Computed values

Ge2BiSb3Te8 in Cm, two-dimensional structure, 2-layer
functional: rev-vdW-DF2
remark: doubtful
electron work function: 4.42 eV

(111) L12 LiAl3 surface, 7.0 Å slab
functional: PBE+D3
electron work function: 4.23 eV

(10-11) CdAl4 surface in R-3m, 5.0 Å slab
functional: PBEsol
electron work function: 4.07 eV

GeSb2Se2Te2, As replacing Te (site 1 of 2) in a sheet, 1 out of 8
functional: LDA
remark: doubtful
electron work function: 5.89 eV

HfTe2, Bi replacing Te in a sheet, 1 out of 24
functional: r²SCAN
electron work function: 4.96 eV

(0001) alpha-Co surface, 6.0 Å slab
functional: LDA
electron work function: 5.05 eV
experiment: work function = 5.2 eV (single crystal, (0001) face, angle-resolved photoemission)

W2Co2BP in Pmn21, (010) surface, 17.5 Å film
functional: PBE
electron work function: 4.85 eV

(110) half-Heusler TaFeSb surface, 6.3 Å slab
functional: r²SCAN
remark: doubtful
electron work function: 4.15 eV

(110) rock salt InP surface in Fm-3m, 5.8 Å slab
functional: rev-vdW-DF2
electron work function: 4.84 eV
experiment: InP (F-43m): work function = 4.65 eV ((110) face)

NbSe2, P replacing Se in a sheet, 12.5% P-doped, at an in-plane biaxial strain of +0.5%
functional: PBEsol
electron work function: 5.08 eV

(111) Al3Co surface in Pm-3m, 8.6 Å slab
functional: LDA
electron work function: 4.45 eV

D022 TaAl3 in I4/mmm, (100) surface, 7.7 Å film
functional: rev-vdW-DF2
electron work function: 4.55 eV
experiment: TaAl3 (phase not stated): work function = 3 eV (1500 K, approximate)

YbSi, thin film exposing the (001) face, approximately 8 Å thick
functional: PBEsol
electron work function: 3.58 eV

(001) B27 TiSi surface, 5.0 Å slab
functional: PBEsol
electron work function: 4.36 eV

SrLa in P-6m2, (11-20) surface, 5.8 Å film
functional: optB88-vdW
electron work function: 1.63 eV

(10-10) Ti2CN surface in R-3m, 4.3 Å slab
functional: PBEsol
electron work function: 4.32 eV

TaSnSe4 in P2/m, two-dimensional structure, 1 ML
functional: r²SCAN
electron work function: 5.37 eV

(11-20) AlB2-type TiB2 surface in P6/mmm, 10.6 Å slab
functional: r²SCAN
electron work function: 4.75 eV
experiment: TiB2 (P6/mmm): work function = 4.19 eV

(110) AgSe surface in F-43m, 6.3 Å slab
functional: r²SCAN+D3(BJ)
electron work function: 5.93 eV

Ag2CuAl2, thin film exposing the (001) face, ~9 Å slab cut parallel to {110} of the tetragonal parent structure, with Ni occupying the outermost Ag sites
functional: PBE
electron work function: 4.54 eV

ScInN2, thin film exposing the (110) face, parent-cubic {100} orientation, thickness of about 9 Å, with replacement of the outermost scandium by gallium
functional: PBE
electron work function: 4.49 eV

(001) rock salt InN surface in Fm-3m, 4.7 Å slab
functional: RPBE
electron work function: 4.10 eV

NbW2S6 in Cm, two-dimensional structure, 1 ML
functional: PBE+D3(BJ)
electron work function: 5.85 eV

(010) Ta2WCN2 surface in Amm2, 18.4 Å slab
functional: PBE
electron work function: 4.44 eV

2H-TaS2, two-dimensional structure, 2-layer
functional: WC
electron work function: 6.00 eV
experiment: TaS2 (P63/mmc): work function = 5.6 eV

AuSe, (010) film, about 8 Å thick, with Cu for the outermost Au
functional: HSEsol
electron work function: 5.00 eV

(11-20) NbVN2 surface in P-6m2, 4.3 Å slab
functional: PBE
electron work function: 3.76 eV

WC-type MoN in P-6m2, (11-20) surface, 7.1 Å film
functional: r²SCAN
electron work function: 4.33 eV
experiment: MoN (phase not stated): work function = 5.33 eV (capacitor top electrode material)

α-Ta2C in P-3m1, (10-10) surface, 16.1 Å film
functional: PBEsol
electron work function: 3.72 eV

TiCu, thin film exposing the (001) face, thickness ≈ 12 Å, Zr substituted for the outermost Ti
functional: PBE
electron work function: 4.00 eV

CuBr2 in C2/m, two-dimensional structure, 4-layer
functional: PBE+D3(BJ)
electron work function: 5.94 eV

(100) LaRhGe3 surface in I4mm, 4.4 Å slab
functional: r²SCAN
electron work function: 4.24 eV